Computed values

DFT (PBE) gives CuV2O6 (space group P-1) (+0.75% biaxial strain in the (010) plane) a maximum spin magnetic moment on a single atom of 0.675 Bohr magnetons. In the lab, unstrained CuV2O6 (triclinic, P-1) shows an ordered moment of 0.72 μB (for Cu, 0 K, powder neutron diffraction with NMR extrapolation).
LDA+U predicts that tetragonal Co2LaBaO6 (space group #123) (opposite spins on successive (001) layers) (remark: doubtful) has a maximum spin magnetic moment on a single atom of 1.637 Bohr magnetons.
DFT (PBE) predicts that trigonal GdLaO3 (space group #156) ((0001) plane strained biaxially by +2%, remaining dimensions unchanged) has a maximum spin magnetic moment on a single atom of 6.776 Bohr magnetons, a strain energy of 11.51 meV per atom and a mean in-plane stress (negative in compression) of 5.977 GPa.
PBE+U predicts that NiO (space group R-3m) (-1.5% uniaxial strain along [11-20]) has a maximum spin magnetic moment on a single atom of 1.708 Bohr magnetons. Experimentally, unstrained NiO (rhombohedral, R-3m) has an ordered moment of 2 μB (for Ni, neutron diffraction).
DFT (PBE) predicts that ScAu2FeO4 (space group C2/m) (+1% biaxial strain in the (001) plane) has a maximum spin magnetic moment on a single atom of 3.823 Bohr magnetons, a strain energy of 1.360 meV per atom and a mean in-plane stress (negative in compression) of 1.874 GPa.
hybrid DFT (HSE06) predicts that Cs2AgCrCl6 (space group P-3m1) has a maximum spin magnetic moment on a single atom of 3.013 Bohr magnetons.
LDA (VWN)+U predicts that a 2D sheet of CoCl2 (biaxial strain ε∥ = +1.2%) has a maximum spin magnetic moment on a single atom of 2.649 Bohr magnetons.
DFT (r2SCAN) predicts that AgCu2VO4 (space group C2/c) has a maximum spin magnetic moment on a single atom of 0.000 Bohr magnetons.
LAK predicts that MoO2 (space group Fm-3m) (on the lattice of RhO2) has a maximum spin magnetic moment on a single atom of 1.852 Bohr magnetons.
HSE03 predicts that rhombohedral NiMnC2O6 (space group #148) has a maximum spin magnetic moment on a single atom of 4.260 Bohr magnetons.
DFT-LDA gives tetragonal FeGaBa2O4F2 (space group #139) (using the Ba2ScGaO4F2 cell parameters) a maximum spin magnetic moment on a single atom of 3.512 Bohr magnetons.
rev-vdW-DF2 predicts that monoclinic V2TiAgO6 (space group #8) has a maximum spin magnetic moment on a single atom of 1.344 Bohr magnetons.
PBE+U predicts that triclinic Zn3Co2O5 (space group #2) has a maximum spin magnetic moment on a single atom of 2.690 Bohr magnetons.
DFT (r2SCAN) predicts that triclinic Ni3Rb2Ge5O14 (space group #2) has a maximum spin magnetic moment on a single atom of 1.690 Bohr magnetons.
DFT (PBE) predicts that a 2D sheet of ScFeO2Cl2 (remark: not the ground state) has a maximum spin magnetic moment on a single atom of 4.130 Bohr magnetons.
DFT (r2SCAN) predicts that monoclinic Fe2Rb6O5 (space group #8) has a maximum spin magnetic moment on a single atom of 3.490 Bohr magnetons.
DFT (PBE) gives orthorhombic MnHfP (space group #62) a maximum spin magnetic moment on a single atom of 1.950 Bohr magnetons.
PBE+U predicts that Rb2LiCo3F12 (space group C2/m) has a maximum spin magnetic moment on a single atom of 3.260 Bohr magnetons.
DFT (r2SCAN) predicts that cubic MnNaCsF6 (space group #216) has a maximum spin magnetic moment on a single atom of 2.777 Bohr magnetons.
revPBE predicts that rutile FeF2 (space group #136) (ε_[001] = +1%, uniaxial) (remark: doubtful) has a maximum spin magnetic moment on a single atom of 3.539 Bohr magnetons. Experimentally, unstrained FeF2 (P42/mnm) has an ordered moment of 4 μB (for Fe, 23 K).
DFT-LDA predicts that MnSnO3 (space group R3c) has a maximum spin magnetic moment on a single atom of 4.233 Bohr magnetons.
DFT (PBE) predicts that hexagonal BiCoY2As (space group #194) has a maximum spin magnetic moment on a single atom of 0.970 Bohr magnetons.
PBE+U gives hexagonal NiTlBe3F9 (space group #188) a maximum spin magnetic moment on a single atom of 1.860 Bohr magnetons.
DFT (PBE) gives cubic PbNi6Y12 (space group #204) a maximum spin magnetic moment on a single atom of 0.000 Bohr magnetons.
WC gives TiVO3 (space group R-3) (+2% biaxial strain in the (11-20) plane) a maximum spin magnetic moment on a single atom of 1.849 Bohr magnetons.
PBE+U gives BaMnSbBi (space group I4/mmm) a maximum spin magnetic moment on a single atom of 4.393 Bohr magnetons.
PBE+U predicts that tetragonal NiCa3O4F (space group #140) has a maximum spin magnetic moment on a single atom of 2.040 Bohr magnetons.
DFT (PBE) gives CuAu-type PtNi (opposite spins on successive (001) layers) a maximum spin magnetic moment on a single atom of 0.001 Bohr magnetons. In experiments on Ni0.5Pt0.5 (alloy, Fm-3m), the ordered moment is 0.28 μB (for Ni, magnetic diffuse neutron scattering).
DFT (PBE) predicts that Y3Rh2CoGa8 (space group Immm) has a maximum spin magnetic moment on a single atom of 0.570 Bohr magnetons.
DFT (r2SCAN) gives monoclinic Ti2CoAgF11 (space group #12) a maximum spin magnetic moment on a single atom of 2.790 Bohr magnetons.
HSEsol gives MnTe (space group Fm-3m) (remark: not the ground state) a maximum spin magnetic moment on a single atom of 4.454 Bohr magnetons. Measurements on MnTe (NiAs type, P63/mmc) find an ordered moment of 5 μB (for Mn).
PBE+U gives orthorhombic VNiRbF6 (space group #74) a maximum spin magnetic moment on a single atom of 1.890 Bohr magnetons.